DFT-r2SCAN run on HfSnTe2Se2 in C2, -0.75% uniaxial strain along [100] finished: longest Hf–X distance (X = first-shell neighbor) = 2.743 Å
DFT-PBE run on EuBaHfTiO6 in F-43m, -3% biaxial strain in the (001) plane, other dimensions held finished: calculated band gap Eg = 0.00 eV
DFT-PBE run on ordered SnS0.25Se0.75 in Pm, -1% uniaxial strain along [001] (remark: doubtful) finished: hole effective mass mh* harmonically averaged over directions = 0.318 m_0
DFT-PBEsol run on ordered AlTe0.5S0.5 in Fmmm, at 3 GPa finished: electronic density of states near the Fermi level (within about 0.2 eV) = 0.143 states/eV per atom
DFT-PBE run on Fe8Co7Ni in P4/mmm, -0.5% biaxial strain in the (001) plane finished: electronic density of states near the Fermi level (within about 0.4 eV) = 0.810 states/eV per atom, electron spin polarization in an energy window around EF = -60.57 %, maximum spin magnetic moment on a single atom = 2.814 μB, energy difference ΔE with respect to the unstrained lattice = 0.434 meV per atom, average in-plane normal stress (+ tensile, − compressive) = -1.039 GPa
DFT-PBEsol run on WTi3Si4 in Pmm2, +1% biaxial strain in the (010) plane, other dimensions held finished: electronic density of states near the Fermi level (within about 0.2 eV) = 0.508 states/eV per atom, energy difference ΔE with respect to the unstrained lattice = 2.979 meV per atom, average in-plane normal stress (+ tensile, − compressive) = 3.166 GPa
DFT-PBE run on RuNbO4 in Cmmm, +2.4% biaxial strain in the (100) plane, other dimensions held finished: net magnetic moment μ = 0.18 μ_B/atom
DFT-PBEsol run on ordered WS1.5Se0.5, sheet finished: average nearest-neighbor distance ⟨dNN⟩ = 2.417 Å, vertical distance between the top and bottom atoms = 3.291 Å, cell parameter a = 3.175 Å, unit-cell parameter b = 5.494 Å, ⟨d⟩ from the W site to its 6 NNs = 2.430 Å
DFT-PBEsol run on ordered Zr0.5Ti0.5Se2, sheet (remark: doubtful) finished: electronic density of states near the Fermi level (within about 0.2 eV) = 0.174 states/eV per atom
DFT-PBEsol run on Cu6Hg3As4S12 in R3, -1% uniaxial strain along [0001] finished: cell parameter a = 13.67 Å, c = 9.156 Å, volumetric mass density = 5.606 g/cm3, average nearest-neighbor distance ⟨dNN⟩ = 2.296 Å, minimum first-shell distance around S = 2.236 Å, longest S–X distance (X = first-shell neighbor) = 2.565 Å [expt.: unstrained Cu6Hg3As4S12 (R3): a = 13.73, c = 9.329 Å (diffraction); unstrained Cu6Hg3As4S12 (aktashite, R3): density = 5.5 g/cm³ (experimental density)]
DFT-PBE run on CdHg2Se3 in P3m1 finished: atomic volume = 30.5 A^3/atom
DFT (LDA) run on NiTi austenite finished: electronic density of states near the Fermi level (within about 0.2 eV) = 1.437 states/eV per atom, avg. Fermi velocity vF = 3.320 10⁵ m/s
DFT (LDA) run on W2MoGeSi5 in Fmm2, +1.6% biaxial strain in the (001) plane (remark: doubtful) finished: electronic density of states near the Fermi level (within about 0.2 eV) = 0.092 states/eV per atom
SCAN run on CrTaS4 in P-6m2, at 0.5 GPa finished: electronic density of states near the Fermi level (within about 0.2 eV) = 0.397 states/eV per atom
DFT-PBEsol run on indium(III) phosphide (InP) in Immm finished: electronic density of states near the Fermi level (within about 0.4 eV) = 0.482 states/eV per atom
DFT-PBE run on bcc tantalum metal finished: electronic density of states near the Fermi level (within about 0.2 eV) = 1.352 states/eV per atom, avg. Fermi velocity vF = 5.885 10⁵ m/s, GH = 65.37 GPa, Young's modulus (Voigt–Reuss–Hill average) = 176.5 GPa, elastic stiffness constant C11 = 265.6 GPa, elastic stiffness constant C12 = 161.9 GPa [expt.: shear modulus = 69 GPa (annealed), Young's modulus = 189 GPa (bcc), C11 = 260.23 GPa (cubic, single crystal, 298 K), C12 = 157.4 GPa (single crystal, 298 K)]